Simulation summary

When potassium thallium oxide (KTlO2) [P-3m1, #164] is calculated with MS2, the hole mass (harmonic mean over directions) is 1.142 m_e. We ran MACE-MPA-0 (machine-learned potential) on Ta2Nb3CN4 [P3m1] and found that its formation energy is -0.88 eV per atom. We ran r2SCAN+D3(BJ) on magnesium zinc oxide (Mg2ZnO3) [Immm, #71] and found that its static dielectric constant is 12.6. We ran HSE06+D3(BJ) on HfSSe [P3m1] (+2% biaxial strain in the (0001) plane) and found that its volume is 23.2 Å³ per atom. We ran GGA-PBEsol on Hf2Al intermetallic [P6_3/mmc, #194] (constrained to the Nb2Al lattice) and found that its phonon-limited resistivity at 300 K is 34.1 μΩ cm. We ran TASK on vanadium digermanide [I4/mmm, #139] (shear strain of +5.4% between the [001] and [110] directions) and found that its density of states within about 0.2 eV of the Fermi level is 0.394 states/eV per atom and its mean Fermi velocity is 5.319 10⁵ m/s. We ran r²SCAN on MgTlInSnS4 [I222, #23] and found that its hole mass (harmonic mean over directions) is 0.541 m_e. When h-boron nitride (shear strain of +3.6% between the [11-20] and [0001] directions) is calculated with rVV10, the energy relative to the unstrained cell is 0.196 meV/atom and the shear stress is 0.173 GPa. When CuRh3 intermetallic [P4/mmm, #123] is calculated with GGA-PBEsol, the elastic constant C13 is 199.8 GPa, the elastic constant C33 is 322.0 GPa, the elastic constant C44 is 166.4 GPa, the Drude plasma energy (mean over directions) is 6.538 eV, the Drude plasma energy (in the basal plane) is 6.909 eV and the Drude plasma energy (along c) is 5.724 eV. When Sn3TeSeI2 [Cm, #8] is calculated with DFT-LDA, the formation energy is -0.51 eV per atom. When CoNbO3 [R-3] is calculated with MACE-MPA-0 (machine-learned potential), the volume is 11.6 Å³ per atom. When wurtzite AlN [P63mc] (-1.6% biaxial strain in the (11-20) plane) is calculated with DFT-LDA, the volume is 9.9 Å³ per atom. As measured, unstrained AlN (P63mc) has a volume of 10.43 Å³/atom (diffraction). We ran AM05 on ordered Na0.5Li0.5BeSb [P-3m1, #164] ([11-20] axis strained uniaxially by +2.4%) (remark: without LO-TO splitting) and found that its highest zone-center phonon is 468 cm⁻¹. When iron palladium phosphide (Fe3PdP) [Pm-3m, #221] is calculated with HSE, the theoretical band gap is 0.00 eV. When FrLiZnTeSe [C222_1, #20] is calculated with r²SCAN, the static dielectric constant is 9.9. When ScTlGeF6 [P312] is calculated with DFT-LDA (remark: doubtful), the electron effective mass is 1.90 electron masses. When B3AlP3As [Amm2, #38] (external pressure of 4.5 GPa) is calculated with HSE, the volume is 13.8 Å³ per atom. We ran HSE on ordered Mg0.5Hg0.5GeAs2 [I-4, #82] ([001] axis strained uniaxially by +1.2%) and found that its theoretical band gap is 0.65 eV. We ran r²SCAN on gold tin arsenide (AuSnAs) [R3m, #160] and found that its volume is 29.4 Å³ per atom. When copper cobalt chromium oxide (Cu2CoCrO4) [C2/m, #12] is calculated with PBEsol+U (remark: doubtful: the run may have ended in a false, metastable or unconverged electronic or spin state), the magnetic moment is 0.25 μB per atom. We ran AM05 on kotulskite (palladium monotelluride) ([0001] axis strained uniaxially by -2.25%) (remark: without LO-TO splitting) and found that its highest zone-center phonon is 210 cm⁻¹. We ran HSE on TiIrRhIn [I-4m2] (+1% biaxial strain in the (001) plane) and found that its volume is 15.6 Å³ per atom. When cobalt diantimonide [I4/mcm, #140] is calculated with MACE-MPA-0 (machine-learned potential), the shear modulus (Hill average) is 26.09 GPa, the Young's modulus (Hill average) is 72.53 GPa, the elastic constant C11 is 171.4 GPa, the elastic constant C12 is 86.92 GPa, the elastic constant C13 is 79.91 GPa and the elastic constant C33 is 156.7 GPa. We ran HISS on wurtzite-derived zinc silicon nitride and found that its theoretical smallest direct gap is 6.095 eV. We ran r²SCAN on ordered Ge0.2Si0.8C [I-4, #82] and found that its bulk modulus is 219 GPa. When V2TiSiC4 [P3m1, #156] (constrained to the Ta2TiSiC4 lattice) is calculated with PET-OMAD-S (machine-learned potential), the lowest optical phonon at the zone centre (negative if imaginary) is 111.5 cm⁻¹. When calcium zirconium nitride (CaZrN2) [R-3m, #166] (external pressure of 4.5 GPa) is calculated with r²SCAN, the lowest optical phonon at the zone centre (negative if imaginary) is 148.7 cm⁻¹, the mean lattice thermal conductivity at 300 K is 17.21 W/(m K), the lattice thermal conductivity across the c axis at 300 K is 19.61 W/(m K), the lattice thermal conductivity along the c axis at 300 K is 12.41 W/(m K) and the mean lattice thermal conductivity at 300 K with a single isotope of each element is 17.81 W/(m K). We ran GGA-PBEsol on TaZnNi [P63/mmc] and found that its lowest optical phonon at the zone centre (negative if imaginary) is 84.64 cm⁻¹, its resistivity from phonons at 300 K (in the basal plane) is 50.87 μΩ cm, its resistivity from phonons at 300 K (along c) is 19.39 μΩ cm, its electron-phonon coupling constant λ is 0.491 and its electrons' mean free path at 300 K is 4.380 nm. We ran HSE on Ta2NbAsP2 [Cc] (remark: doubtful: it includes the strain energy of another functional's geometry) and found that its energy of mixing from Nb3AsP2 and Ta3AsP2 in the Fdd2 structure is -1.753 meV/atom. We ran GGA-PBEsol on titanium cobalt germanide (Ti2CoGe) [F-43m, #216] and found that its magnetic moment is 0.75 μB per atom. When FeC2N2S2 [C2/m] is calculated with r2SCAN+rVV10 (remark: not the ground state), the volume is 16.4 Å³ per atom. Experimentally, it has a volume of 16.92 Å³/atom (10 K, diffraction). We ran GGA-PBEsol on strontium silver germanide (SrAg2Ge2) [I4/mmm, #139] (constrained to the SrNi2Ge2 lattice) and found that its phonon-limited resistivity at 300 K is 6.8 μΩ cm.